DFT results

We ran DFT (r2SCAN) on monoclinic K3NiO3 in P21/m, no. 11 (remark: the magnetic order is undecided) and found that its net moment is 0.43 μB per atom. When trigonal LiMnWCl6 in P312, no. 149 is calculated with r2SCAN+U (remark: the magnetic order is undecided), the lead of parallel spins over the best other order is -8 meV per magnetic atom. When PaPt2 in I4/mmm is calculated with DFT (r2SCAN), the energy of formation is -1.03 eV per atom. We ran DFT (r2SCAN) on triclinic MgSn2F6 in P-1, no. 2 and found that its computed band gap is 3.94 eV. When tetragonal BiCrO3 in I-42d, no. 122 is calculated with r2SCAN+U, the volume is 12.6 Å³ per atom. Experiment gives BiCrO3 (C2/c) a volume of 11.78 Å³/atom (7 K, diffraction). We ran hybrid DFT (HSE06) on hexagonal SrMgS2 in P63mc, no. 186 and found that its computed least direct gap is 3.51 eV. We ran DFT (r2SCAN) on hexagonal YbPt2 in P6/mmm, no. 191 and found that its volume is 20.7 Å³ per atom. Experiment gives YbPt2 (Fd-3m) a volume of 16.75 Å³/atom (diffraction). We ran hybrid DFT (HSE06) on Lu2CuPS2 in C2/m and found that its computed least direct gap is 0.85 eV. When cubic NbRhSb in F-43m, no. 216 is calculated with DFT (r2SCAN), the volume is 19.8 Å³ per atom. We ran r2SCAN+rVV10 on rhombohedral GdPt2Cu3 in R3m, no. 160 and found that its volume is 15.2 Å³ per atom. When monoclinic CsEuGeS4 in P21, no. 4 is calculated with r2SCAN+rVV10, the largest atomic moment is 6.34 μB, the magnetisation is 0.36 T, the size of the spin polarisation at Fermi level is 98 % and the lead of parallel spins over the best other order is 0.0 meV per magnetic atom. When tetragonal LiBO2 in P41212, no. 92 is calculated with G0W0@r2SCAN, before the exciton, the computed band gap by G0W0, before the exciton is 11.49 eV. We ran DFT-PBE on VAu4 in I4/m and found that its bulk modulus is 140 GPa. When tetragonal SrLaV2O6 in I-4, no. 82 is calculated with r2SCAN+U+rVV10, the volume is 11.6 Å³ per atom. We ran r2SCAN+rVV10 on tetragonal Th2NF5 in I41/amd, no. 141 and found that its energy of formation is -3.91 eV per atom. We ran DFT (r2SCAN) on MnTh2N3 in Immm and found that its energy of formation is -1.56 eV per atom.